Calculated properties

Crystal  Symmetry  System  Functional  Remark  Result  experiment
Fe3Pt2Ni3  Pmmm, No. 47  -1% biaxial strain parallel to (010)  EAM (force field)  -  average volume per atom 11.6 Å³/atom  -
PbTiO3  Pm-3m, No. 221  keeping the PbZrO3 lattice  LDA  doubtful  electron band mass 0.74 m0  -
rhombohedral Sb  -  -  optB88-vdW  -  average volume per atom 33.0 Å³/atom  volume 29.96 Å³/atom (4 K, diffraction)
ZnBi2Te4  R-3m  -  LDA  -  average volume per atom 30.1 Å³/atom  -
Al6PAs3Sb2  Pmm2  +2.4% uniaxial strain along [010], other dimensions held  r2SCAN+rVV10  -  calculated bandgap energy 0.95 eV  -
In2BSb3  P-3m1, No. 164  -1% biaxial strain parallel to (11-20)  GGA-PBEsol  -  D(E) averaged from about 0.2 eV below to about 0.2 eV above E_F 0.446 states/eV per atom; mean in-plane stress (negative in compression) -1.081 GPa  -
β-Si3N4  P6_3/m, No. 176  -  PET-MAD-S 1.6 (machine-learned potential)  -  relative energy vs. the P31c polymorph -1.60 meV/atom  -
Mg6SSe3Te2  P3m1  -  GGA-PBEsol  -  electron band mass 0.21 m0  -